Computed values

When CsBrClF in P4mm, tetragonal is calculated with r²SCAN+rVV10, the volumetric mass density is 3.59 g/cm³, the energy relative to competing phases is 14 meV per atom and the cohesion energy is 2.72 eV per atom.

We ran r2SCAN meta-GGA on NaCa$_{3}$N in P3m1, trigonal and found that its volumetric mass density is 1.75 g/cm³ and its cohesion energy is 2.92 eV per atom.

Measurements on ThNi5 (P6/mmm) find a formation enthalpy of -208.8 kJ/mol, or -0.3607 eV/atom (high-temperature direct synthesis calorimetry). When CaCu5-type ThNi$_{5}$ is calculated with r2SCAN meta-GGA, the heat of formation is -0.36 eV per atom.

When Mn2ZnAs2 (P-3m1) is measured, the volume is 19.13 Å³/atom (diffraction). When Mn$_{2}$ZnAs$_{2}$ in P2/m, monoclinic is calculated with r2SCAN meta-GGA, the cell volume per atom is 20.4 Å^3/atom.

When Nb5Ga13 in Cmmm is calculated with PBEsol, Reuss's bound at 300 K, the bulk modulus in the Reuss approximation at 300 K calculated with the PBEsol functional is 131.9 GPa.

When Ag3IBr2Cl2 in C2/m is calculated with r²SCAN+D4, the total magnetic moment per atom is 0.00 μB per atom.

We ran HSE06 hybrid DFT on Cs$_{2}$AuNbS$_{4}$ in P2$_{1}$/m, monoclinic and found that its calculated VBM–CBM gap is 2.60 eV.

We ran r2SCAN meta-GGA on α-boron trioxide (remark: without LO-TO splitting) and found that its highest phonon wavenumber at q = 0 (without LO–TO splitting) is 1476 cm^-1.